Simulation summary

TaNbAl6 [P4/mmm]
functional: DFT (PBEsol)
frequency of the lowest Γ-point optical mode (negative values denote imaginary frequencies): -176.8 cm^-1

titanium(IV) selenide [#227]
functional: GFN1-xTB (tight binding)
remark: without LO-TO splitting
highest optical phonon frequency at Γ: 249 cm^-1

SrTl [Pm-3m], on the lattice of SrCd
functional: SCAN
average DOS within approximately ±0.2 eV of the Fermi level: 0.520 states/eV per atom
average electron speed at the Fermi level: 8.678 10⁵ m/s

Ga5As4Sb [R3m]
functional: DFT (r2SCAN)
remark: without LO-TO splitting
highest optical phonon frequency at Γ: 271 cm^-1

CdAl2Te2Se2 [#5]
functional: WC
remark: doubtful: it includes the strain energy of another functional's geometry
E_form: -0.58 eV atom⁻¹

Ti2PtCuAl2 [#187]
functional: hybrid DFT (HSE06)
volume: 15.0 Å^3/atom

Cs2Cd2SnTe4 [#12]
functional: DFT-LDA
volume: 34.5 Å^3/atom

RbKInF5 [#47]
functional: HISS+SOC
computed E_gap: 7.89 eV

CaTi2Ir3 [P4/mmm]
functional: DFT (PBEsol)
stiffness matrix element C33: 274.7 GPa
stiffness matrix element C44: 65.90 GPa
ν_VRH: 0.291
polycrystalline longitudinal sound velocity: 4.620 km/s
transverse sound velocity v_t of the polycrystalline aggregate: 2.510 km/s
Debye temperature Θ_D from the average sound velocity: 329.6 K

barium aluminum tantalate [#123]
functional: SevenNet-0 (machine-learned potential)
volume: 13.2 Å^3/atom

HfRuIrSi2 [#119]
functional: DFT (PBEsol)
E_form: -0.85 eV atom⁻¹

vanadium monohydride [#66]
functional: DFT (r2SCAN)
volume: 7.9 Å^3/atom

LaYIn2O6 [Pmn21]
functional: DFT (PBEsol)
E_form: -2.58 eV atom⁻¹

Ba4Te3O [#221]
functional: DFT (r2SCAN)
E_form: -1.96 eV atom⁻¹

Rh2Cu3 [#166]
functional: optB88-vdW
volume: 13.8 Å^3/atom

MgCd2HgTe4 [P-42m]
functional: SG4
remark: without LO-TO splitting
highest optical phonon frequency at Γ: 248 cm^-1

Ba4Cd2Sb3P [#8]
functional: DFT (PBEsol)
harmonic mean of the directional hole effective masses: 0.328 m0

magnesium boronitride [#123], under uniaxial strain of +2.4% in the [110] direction
functional: PET-OMat-S (machine-learned potential)
average κ_L at 300 K: 10.67 W m⁻¹ K⁻¹
lattice thermal conductivity perpendicular to the c axis at 300 K: 12.00 W m⁻¹ K⁻¹
c-axis component of the lattice thermal conductivity tensor at 300 K: 8.001 W m⁻¹ K⁻¹
average lattice thermal conductivity of the isotopically pure crystal at 300 K: 10.91 W m⁻¹ K⁻¹

MgGeS2 [#166]
functional: DFT (PBEsol)
remark: doubtful
relative permittivity ε_r (electronic contribution, averaged over directions): 10.64
average κ_L at 300 K: 2.422 W m⁻¹ K⁻¹
lattice thermal conductivity perpendicular to the c axis at 300 K: 2.417 W m⁻¹ K⁻¹
c-axis component of the lattice thermal conductivity tensor at 300 K: 2.430 W m⁻¹ K⁻¹
average lattice thermal conductivity of the isotopically pure crystal at 300 K: 2.436 W m⁻¹ K⁻¹
directionally averaged long-wavelength refractive index: 3.262

potassium iodate [#173]
functional: HSE06+BSE
lowest direct exciton binding energy: 3.239 eV
energy of the lowest optically active exciton: 3.269 eV
refractive index at λ = 589 nm from the Bethe–Salpeter equation: 1.682
lab value: KIO3 (triclinic, P1): refractive index 1.6959 (single crystal, at 589 nm, least principal value, 298 K)

RbKTl2BrCl3 [#6]
functional: DFT (PBEsol)
volume: 33.3 Å^3/atom

KLiO [Cmce], +2.25% shear strain between [100] and [010]
functional: N12
relative permittivity ε_r (electronic contribution, averaged over directions): 2.964
directionally averaged long-wavelength refractive index: 1.722

SrSc2S4 [#97]
functional: DFT (r2SCAN)
CBM effective mass: 0.86 m0

Y2Sc2Si2N [#139]
functional: BEEF-vdW
E_form: -1.09 eV atom⁻¹

MgHgZnTe3 [#8]
functional: DFT (r2SCAN)
E_form: -0.59 eV atom⁻¹

Cd2HfO4 [#12], (001)-plane biaxial strain: +1.5%
functional: MS-PBEl
volume: 14.6 Å^3/atom

magnesium aluminium oxide [#63]
functional: DFT (r2SCAN)
remark: without LO-TO splitting
highest optical phonon frequency at Γ: 807 cm^-1
lab value: MgAl2O4 (cubic spinel, Fd-3m): highest zone-centre phonon 782 cm⁻¹ (single crystal, Raman spectroscopy)

alpha-germanium(II) telluride [#160], (0001)-plane biaxial strain: -0.5%
functional: DFT (PBEsol)
ΔE vs. the undeformed cell: 0.418 meV/atom
average in-plane stress (σ_xx + σ_yy)/2 (tensile > 0): -0.514 GPa

Li3Ti3Ir3SnSi2 [#44], (100)-plane biaxial strain: +2.25%
functional: rev-vdW-DF2
volume: 14.4 Å^3/atom

Ti2Pt2GeSi [R3m], -3% biaxial strain in the (0001) plane, other dimensions held
functional: DFT (r2SCAN)
remark: without LO-TO splitting
highest optical phonon frequency at Γ: 356 cm^-1

Ca2Pd3 [#71]
functional: r2SCAN+rVV10
E_form: -0.66 eV atom⁻¹

Se2Br [C2/m], on the lattice of Se2Cl
functional: HSE06+D3(BJ)
computed E_gap: 1.29 eV